C$_{14}$H$_{14}$N$_4$O$_6$ (space group P$\bar{1}$, triclinic)
functional: HSE06+D3
calculated band gap: 3.57 eV

CaAl$_2$Te$_4$ (space group I422, tetragonal)
functional: B1WC
calculated band gap: 2.21 eV

Sc4SiSe2S (space group Fmmm)
functional: r²SCAN+rVV10
calculated band gap: 0.00 eV

CdZnSeTe (space group Cc)
functional: HSE
calculated band gap: 1.81 eV

AgCuCl$_6$ (space group P312, trigonal)
functional: HSE
calculated band gap: 0.00 eV

zinc carbodiimide (space group R$\bar{3}$m, rhombohedral), -1% uniaxial strain along [1-100]
functional: HSE
calculated band gap: 3.32 eV
experiment: unstrained ZnCN2 (I-42d): band gap = 4.32 eV (indirect gap)

cinnabar-type mercuric selenide, at 2 GPa
functional: GW (G0W0@PBE)
calculated band gap: 1.11 eV
experiment: HgSe (F-43m) at ambient pressure: band gap = 0.0 eV (zero-gap material)

Mo$_3$Rh$_2$Cu$_3$ (space group R32, rhombohedral)
functional: MS1
calculated band gap: 0.00 eV

Co2AuSn (space group P4/mmm)
functional: PBEsol+SOC
calculated band gap: 0.00 eV

SrCaCu$_2$As$_2$ (space group P$\bar{3}$m1, trigonal), +0.75% uniaxial strain along [0001]
functional: HSE
calculated band gap: 0.47 eV

Ir$_3$Pt$_2$Al$_5$ (space group P4/mmm, tetragonal), +2% biaxial strain in the (001) plane
functional: LDA
calculated band gap: 0.00 eV

Y$_2$CoMnCSi$_2$ (space group Cm, monoclinic)
functional: HSE
calculated band gap: 0.00 eV

selenium(IV) oxide (space group P4$_2$/mbc, tetragonal), +4.5% shear strain between [110] and [001]
functional: HSE06+D3(BJ)
calculated band gap: 5.01 eV

ordered Hg$_{0.75}$Zn$_{0.25}$Se (space group Amm2, orthorhombic), +1% biaxial strain in the (100) plane
functional: HSE
calculated band gap: 0.23 eV

TiCrFe$_2$Ir$_2$Al$_2$ (space group P$\bar{4}$m2, tetragonal)
functional: mBEEF
remark: not the ground state
calculated band gap: 0.00 eV

Hf2SnS5Se (space group P3m1), +3% biaxial strain in the (0001) plane
functional: HSE06+D3
calculated band gap: 1.59 eV

strontia (space group P6$_3$/mmc, hexagonal), +2% biaxial strain in the (11-20) plane
functional: GGA-PBEsol
calculated band gap: 2.95 eV
experiment: unstrained SrO (Fm-3m): band gap = 5.7 eV

TiFe2Si3 (space group Cmmm)
functional: r²SCAN
calculated band gap: 0.00 eV

LuSe$_5$ (space group Cmcm, orthorhombic), +3% biaxial strain in the (010) plane
functional: HSE06+D3(BJ)
calculated band gap: 0.00 eV

sodium sulphite (space group P2$_1$/c, monoclinic)
functional: r²SCAN
calculated band gap: 5.55 eV

CdMg$_2$ZnS$_4$ (space group P3m1, trigonal), P3m1 order with 40% unlike pairs
functional: B3PW91
calculated band gap: 3.41 eV

monoclinic Ba$_2$BiTaO$_6$, +3% biaxial strain in the (010) plane
functional: CAM-B3LYP
calculated band gap: 6.35 eV
experiment: Ba2BiTaO6 (R-3): band gap = 3.2 eV (film, 40 nm, optical absorption)

germanium carbide (space group P6$_3$/mmc, hexagonal), -1.2% uniaxial strain along [0001]
functional: HSEsol
calculated band gap: 0.90 eV

boron monoselenide (space group Fmm2, orthorhombic)
functional: CAM-B3LYP
calculated band gap: 5.83 eV

CaNi$_3$Si$_2$ (space group P6/mmm, hexagonal)
functional: TPSS
calculated band gap: 0.00 eV

KRbSn2O3 (space group R-3m)
functional: DD-PBE0
calculated band gap: 2.06 eV

Ag2ZnGeS2Se2 (space group Fmm2)
functional: r²SCAN
calculated band gap: 0.44 eV

Ga$_3$Se$_2$S (space group P3m1, trigonal), +0.75% biaxial strain in the (0001) plane
functional: LDA
remark: doubtful: the cell may not be fully relaxed
calculated band gap: 0.59 eV

MgZrZn (space group P4/nmm, tetragonal), +4.5% shear strain between [100] and [001]
functional: HSE
calculated band gap: 0.00 eV

MoGaO$_2$ (space group R$\bar{3}$m, rhombohedral)
functional: LDA
calculated band gap: 0.00 eV

HgMg2S3 (space group P3m1)
functional: PBE0
calculated band gap: 2.72 eV

MgPd5Hg2 (space group I4/mmm)
functional: GAM
remark: doubtful: it relaxed to a cell whose proportions differ from the given one's by over 8%
calculated band gap: 0.00 eV